Computed values

| Crystal | Space group | Case | Functional | Remark | Result | measured |
|---|---|---|---|---|---|---|
| orthorhombic Be2(BO3)(OH) | Pbca | - | revPBE | - | calculated band gap 5.91 eV | - |
| lacunar spinel AlV4S8 | F-43m | geometry optimized with r2SCAN | HISS | - | calculated band gap 0.00 eV | - |
| AuI | P42/ncm | - | PET-OMATPES (a learned potential that was trained on r2SCAN), at its own relaxed structure and not DFT's | - | volume per atom 34.3 Å3/atom | volume 32.48 Å³/atom (diffraction) |
| trogtalite (CoSe2) | - | - | r2SCAN+D4 | - | ΔEf -0.36 eV atom⁻¹ | formation enthalpy -105.5 kJ/mol (298.15 K, selected mean of calorimetric and electrochemical cell values) |
| rutile MnF2 | P42/mnm | - | GGA-PBE | - | ΔEf -2.33 eV atom⁻¹ | formation enthalpy -803 kJ/mol (298 K) |
| livingstonite (HgSb4S8) | - | - | PBE0 | - | volume per atom 26.4 Å3/atom | volume 24.06 Å³/atom (diffraction) |
| orthorhombic Re2P | Pnma | - | r2SCAN+D4 | - | bulk modulus 323 GPa | bulk modulus 304 GPa (powder) |
| orthorhombic CaCl2 | Pnnm | - | vdW-DF-cx | - | calculated band gap 5.50 eV | band gap 10.5 eV (single crystal, XPS and quantum yield) |
| Ag2Mo2O7 | P-1 | - | GGA-PBE | it relaxed far from the starting structure; of the electrons alone, at long wavelengths | index of refraction (n) 2.42; birefringence Δn 0.349 | - |
| monoclinic CaV2O6 | C2/m | - | HSE | it relaxed far from the starting structure | high-frequency dielectric constant 3.28 | - |
| filled skutterudite LaFe4Sb12 | - | - | r2SCAN0 | - | Fe spin moment 2.48 μB | - |
| monoclinic CsInTe2 | C2/c | - | revPBE | - | lattice constant a 12.948 Å; lattice constant b 12.949 Å; lattice parameter c 18.857 Å; interaxial angle β 99.90 deg | - |